According to MACE-MPA-0 (machine-learned potential), RhCo3Ir2 in #25 has a polycrystalline shear modulus in the Voigt-Reuss-Hill approximation of 132.8 GPa, a Young's modulus (Voigt–Reuss–Hill average) of 340.2 GPa, a Hill-averaged Poisson ratio of 0.281, a longitudinal sound velocity vl (polycrystalline) of 5.532 km/s, a polycrystalline shear wave velocity of 3.055 km/s and a Debye temperature ΘD from the average sound velocity of 432.0 K. At the PET-OMat-S (machine-learned potential) level, Co3Nb2 in #139 shows a polycrystalline shear modulus in the Voigt-Reuss-Hill approximation of 54.15 GPa, a Young's modulus (Voigt–Reuss–Hill average) of 147.6 GPa, an elastic tensor component C11 of 232.6 GPa, an elastic tensor component C12 of 201.2 GPa, an elastic tensor component C13 of 126.9 GPa and an elastic tensor component C33 of 251.4 GPa. Experiment gives Sc2O3 (Ia-3) a shear modulus of 90.5 GPa (on a polycrystal) and a Young's modulus of 229 GPa (powder, sonic resonance). According to MACE-MPA-0+D3(BJ) (machine-learned potential), scandium(III) oxide in #194 has a polycrystalline shear modulus in the Voigt-Reuss-Hill approximation of 70.63 GPa, a Young's modulus (Voigt–Reuss–Hill average) of 185.8 GPa, an elastic tensor component C11 of 272.6 GPa, an elastic tensor component C12 of 164.9 GPa, an elastic tensor component C13 of 101.5 GPa and an elastic tensor component C33 of 241.9 GPa. At the PET-OMat-S (machine-learned potential) level, Al4InNP4 in #160 shows a polycrystalline shear modulus in the Voigt-Reuss-Hill approximation of 29.99 GPa, a Young's modulus (Voigt–Reuss–Hill average) of 80.24 GPa, an elastic tensor component C11 of 112.0 GPa, an elastic tensor component C12 of 74.64 GPa, an elastic tensor component C13 of 47.93 GPa and an elastic tensor component C33 of 183.1 GPa. At the PBEsol level, CdBa2O3 in #139 (keeping the Sr2CdO3 lattice) shows a polycrystalline shear modulus in the Voigt-Reuss-Hill approximation of 26.68 GPa, a Young's modulus (Voigt–Reuss–Hill average) of 75.38 GPa, an elastic tensor component C11 of 181.4 GPa, an elastic tensor component C12 of 137.7 GPa and an elastic tensor component C13 of 97.14 GPa. According to SevenNet-l3i5 (machine-learned potential), CrAu4Mg3 in I4/mmm (remark: not the ground state; doubtful: it relaxed to a cell whose proportions differ from the given one's by over 8%) has a polycrystalline shear modulus in the Voigt-Reuss-Hill approximation of 15.20 GPa, a Young's modulus (Voigt–Reuss–Hill average) of 42.97 GPa, an elastic tensor component C11 of 115.0 GPa, an elastic tensor component C12 of 66.17 GPa, an elastic tensor component C13 of 77.04 GPa and an elastic tensor component C33 of 83.98 GPa. At the SevenNet-l3i5 (machine-learned potential) level, Zr3KO6 in #8 shows a polycrystalline shear modulus in the Voigt-Reuss-Hill approximation of 44.39 GPa, a Young's modulus (Voigt–Reuss–Hill average) of 120.4 GPa, a Hill-averaged Poisson ratio of 0.356, a longitudinal sound velocity vl (polycrystalline) of 6.379 km/s, a polycrystalline shear wave velocity of 3.020 km/s and a Debye temperature ΘD from the average sound velocity of 420.3 K. According to SevenNet-0 (machine-learned potential), LiSeO2F in #11 (remark: doubtful: it relaxed to a cell whose proportions differ from the given one's by over 8%) has a polycrystalline shear modulus in the Voigt-Reuss-Hill approximation of 5.09 GPa, a Young's modulus (Voigt–Reuss–Hill average) of 12.96 GPa, a Hill-averaged Poisson ratio of 0.273, a longitudinal sound velocity vl (polycrystalline) of 2.338 km/s, a polycrystalline shear wave velocity of 1.307 km/s and a Debye temperature ΘD from the average sound velocity of 174.7 K. According to PET-OMat-S (machine-learned potential), Pb2BeMgP4 in #82 has a polycrystalline shear modulus in the Voigt-Reuss-Hill approximation of 29.26 GPa, a Young's modulus (Voigt–Reuss–Hill average) of 74.83 GPa, an elastic tensor component C11 of 78.89 GPa, an elastic tensor component C12 of 43.83 GPa, an elastic tensor component C13 of 43.47 GPa and an elastic tensor component C33 of 88.56 GPa. At the MACE-MPA-0 (machine-learned potential) level, Fe3In2B2 in Cmmm shows a polycrystalline shear modulus in the Voigt-Reuss-Hill approximation of 66.46 GPa, a Young's modulus (Voigt–Reuss–Hill average) of 168.5 GPa, a Hill-averaged Poisson ratio of 0.268, a longitudinal sound velocity vl (polycrystalline) of 5.067 km/s, a polycrystalline shear wave velocity of 2.854 km/s and a Debye temperature ΘD from the average sound velocity of 410.9 K. According to PET-MAD-S 1.6 (machine-learned potential), Ga3InN3Sb in #156 (remark: doubtful: the cell is unstable against strain in DFT) has a polycrystalline shear modulus in the Voigt-Reuss-Hill approximation of 26.33 GPa, a Young's modulus (Voigt–Reuss–Hill average) of 70.26 GPa, an elastic tensor component C11 of 174.1 GPa, an elastic tensor component C12 of 72.85 GPa, an elastic tensor component C13 of 16.26 GPa and an elastic tensor component C33 of 111.5 GPa. According to PET-OMat-S (machine-learned potential), SrMg2La in Fm-3m has a polycrystalline shear modulus in the Voigt-Reuss-Hill approximation of 14.83 GPa, a Young's modulus (Voigt–Reuss–Hill average) of 37.29 GPa, an elastic tensor component C11 of 34.44 GPa, an elastic tensor component C12 of 21.20 GPa, an elastic tensor component C44 of 25.22 GPa and a Hill-averaged Poisson ratio of 0.257.